{"compound": "AgCuAl2", "system": "(110) film, about 8 Å thick, with Au for the outermost Ag", "method": "LDA", "E_vac − EF [eV]": 4.8}
{"compound": "Li2BrCl", "space_group": "P4/mmm", "method": "r²SCAN", "G_VRH [GPa]": 21.27, "Hill Young's modulus EH [GPa]": 52.10, "enthalpy of mixing ΔH_mix from the Fm-3m end members LiCl and LiBr [meV atom⁻¹]": 15.45, "Poisson's ratio (Hill)": 0.225, "isotropic aggregate VP [km/s]": 4.583, "isotropic aggregate VS [km/s]": 2.731}
{"compound": "PdCoIr2Si8", "space_group": "Cmmm", "system": "Pt substituting for Ir, 1 in 4", "method": "LDA", "energy of substitution [eV]": 0.0}
{"compound": "ordered PtSe1.5Te0.5", "space_group": "P3m1", "method": "optB88-vdW", "density of states N(E) averaged over approximately EF ± 0.4 eV [states/eV per atom]": 0.325}
{"compound": "B11 TiAg", "system": "(100) face, 5.7 Å film", "method": "EAM (force field)", "surface energy per unit area [J m-2]": 1.3}
{"compound": "monoclinic AlNbO4", "system": "(100) face, 11.7 Å film", "method": "PBE", "ionization potential [eV]": 7.6}
{"compound": "InGa3AlAs5", "space_group": "Cm", "system": "neutral Ga interstitial, 30-atom cell", "method": "PBEsol+D3(BJ)", "remark": "doubtful", "total spin magnetic moment of the cell [μ_B]": 0.000, "maximum local spin moment [μ_B]": 0.000}
{"compound": "Pt3S2Se4", "space_group": "C2/m", "system": "neutral vacant platinum site (next to 4 S and 2 Se), 27-atom cell", "method": "PBE+D3(BJ)", "density of states N(E) averaged over approximately EF ± 0.4 eV [states/eV per atom]": 0.360}
{"compound": "CrB-type ZrSi", "system": "(010) face, 5.0 Å film", "method": "PBE", "average nearest-neighbor distance [Å]": 2.674, "distance between the top and bottom atomic planes of the slab [Å]": 2.405, "minimum interatomic distance [Å]": 2.674}
{"compound": "MoP", "space_group": "P63/mmc", "method": "PET-MAD-S 1.6 (machine-learned potential)", "cell volume per atom [Å^3/atom]": 14, "observed": "MoP (P-6m2): volume 14.35 Å³/atom (diffraction)"}
{"compound": "Li3Ag", "space_group": "Fm-3m", "system": "neutral Li-on-Ag antisite, 32-atom cell, Ag-rich", "method": "optB88-vdW", "remark": "doubtful: it includes the strain energy of another functional's geometry", "formation energy [eV]": 1.2}
{"compound": "Ni3Sn", "space_group": "P63/mmc", "system": "(0001) face, 8.5 Å film", "method": "PBE", "remark": "doubtful", "density of states N(E) averaged over approximately EF ± 0.2 eV [states/eV per atom]": 0.951}
{"compound": "SbSn2", "space_group": "P2", "method": "PBEsol", "density of states N(E) averaged over approximately EF ± 0.4 eV [states/eV per atom]": 0.481}
{"compound": "Bi2O2Se", "space_group": "I4/mmm", "system": "neutral vacant selenium site, 25-atom cell, from the pure elements", "method": "PBEsol", "formation energy [eV]": 2.7}
{"compound": "HfGe2", "space_group": "Cmcm", "method": "PBE", "calculated energy gap [eV]": 0.0, "observed": "band gap 0 eV (a metal, no gap)"}
{"compound": "Sn2CGe", "space_group": "Pmn21", "system": "(100) face, 3.9 Å film", "method": "PBEsol", "ionization potential [eV]": 4.7}